DFT results

Crystal	Symmetry	System	Method	Result	measured
Cd$_{2}$B$_{2}$O$_{5}$	P$\bar{1}$, no. 2	-	r2SCAN	hole effective mass in the heaviest direction 40.63 m₀; energy separation between the highest and second-highest valence bands at the VBM k-point 0.22 eV; smallest splitting between the lowest and next conduction bands near the conduction band minimum 1.77 eV; minimum VB1–VB2 splitting over states near the VBM 0.02 eV; absolute CBM offset between spin channels 0.00 eV; splitting between the spin-up and spin-down valence band maxima 0.00 eV	-
ScAl$_{2}$Si$_{2}$	P$\bar{3}$m1, no. 164	-	r2SCAN	V/N 18 Å³/atom	-
CaNbO$_{3}$(OH)	Pca2$_{1}$, no. 29	-	r2SCAN	max. k_t² 12.9 %; piezoelectric charge coefficient d$_{33}$ along the direction of its maximum 16.9 pC/N; highest longitudinal piezoelectric stress constant 1.83 C m⁻²; maximum effective transverse piezoelectric coefficient e$_{31}$,f 1.11 C m⁻²; largest g$_{33}$ over all crystal orientations 93.0 mV m/N; (e$_{31}$,f²/ε)_max 7.2 GPa	-
NaSbBr$_{4}$	Pnna, no. 52	-	r²SCAN+rVV10	V/N 32 Å³/atom	-
NaMgGa$_{4}$	P$\bar{6}$m2, no. 187	-	r2SCAN	magnetic moment per atom 0.0 Bohr magnetons per atom	-
NaNbTeS	R3m, no. 160	-	r2SCAN	V/N 21 Å³/atom	-
NiPdH$_{2}$	R$\bar{3}$m, no. 166	-	r2SCAN	V/N 7 Å³/atom	-
Ag$_{2}$Te$_{3}$	C2, no. 5	-	r²SCAN+rVV10	frequency of the softest optical mode at the Brillouin-zone center 44 cm⁻¹; highest phonon frequency at Γ with the non-analytical term correction 162 cm⁻¹	-
Cs3HgBr5	I4/mcm	-	HSE06	computed direct band gap 3.55 eV; computed band gap with SOC 3.41 eV	-
HfO$_{2}$	Pmn2$_{1}$, no. 31	-	LDA	heat of formation -3.8 eV per atom	HfO2 (phase not stated): formation enthalpy = -1110 kJ/mol
RbCuMgSe$_{2}$	I$\bar{4}$m2, no. 119	temperature: 300, carriers: holes, doping: 19	derived from HSE06 and from r²SCAN's bands with HSE06's correction to the gap (with spin-orbit coupling)	computed band gap with SOC 2.42 eV	-
SrHCl	P4/nmm, no. 129	-	the Bethe-Salpeter equation (on r²SCAN's bands)	total oscillator strength of the first bright excitonic transition 0.87 per nm³; exciton singlet–triplet splitting 441.0 meV; lowest singlet exciton binding energy from the Bethe–Salpeter equation 0.559 eV; splitting between the lowest singlet and the lowest bright exciton 0.000 meV	-
AcRuH$_{3}$	Pm$\bar{3}$m, no. 221	-	PBEsol with the coupling to phonons	electronic heat capacity coefficient γ$_{el}$ 6.06 mJ/(mol K²)	-
Na2LiCoF6	P-31m	-	r²SCAN+U	heat of formation -2.7 eV per atom	-
PbSn(OH)$_{4}$	C2, no. 5	-	r²SCAN+rVV10	V/N 12 Å³/atom	-
Cs$_{2}$SnAs$_{2}$	Ibam, no. 72	-	r²SCAN+rVV10	V/N 39 Å³/atom	volume = 39.40 Å³/atom (diffraction)